crystal & space group & case & functional & remark & result & measured \\
\hline
Na3NpO4 & Fmmm & - & DFT-r2SCAN & - & maximum spin magnetic moment on a single atom 1.755 μ_B & - \\
GdTlS2 & R-3m & - & DFT-HSE06 & - & maximum spin magnetic moment on a single atom 6.865 μ_B & - \\
Au$_2$U & Cmmm, No. 65 & under biaxial strain of +1% in the (001) plane & DFT (LDA) & doubtful: the result may have an error that comes from the set-up or the analysis & maximum spin magnetic moment on a single atom 2.048 μ_B & unstrained Au2U (P6/mmm): ordered moment = 1 μB (for U, 2 K, magnetometry and neutron diffraction) \\
Cr$_7$CaO$_{12}$ & Im$\bar{3}$, No. 204 & - & DFT-HSE06 & - & maximum spin magnetic moment on a single atom 2.896 μ_B & - \\
Mn$_5$Ba$_5$O$_{13}$ & P4/m, No. 83 & - & DFT-HSE06 & - & maximum spin magnetic moment on a single atom 3.455 μ_B & - \\
A-type Gd$_2$O$_3$ & - & shear strain of +5.4% between the [11$\bar{2}$0] and [1$\bar{1}$00] directions & PBEsol+SOC & - & maximum spin magnetic moment on a single atom 6.736 μ_B; maximum on-site orbital magnetic moment (absolute value) 0.016 μ_B & - \\
Mn$_7$MgS$_4$Se$_4$ & P3m1, No. 156 & in the unit cell of MgZn$_7$S$_4$Se$_4$ & DFT-r2SCAN & - & maximum spin magnetic moment on a single atom 4.441 μ_B & - \\
GaCrB$_2$O$_6$ & R$\bar{3}$, No. 148 & ε_[0001] = +1.5%, uniaxial & DFT-HSE06 & - & maximum spin magnetic moment on a single atom 2.884 μ_B & - \\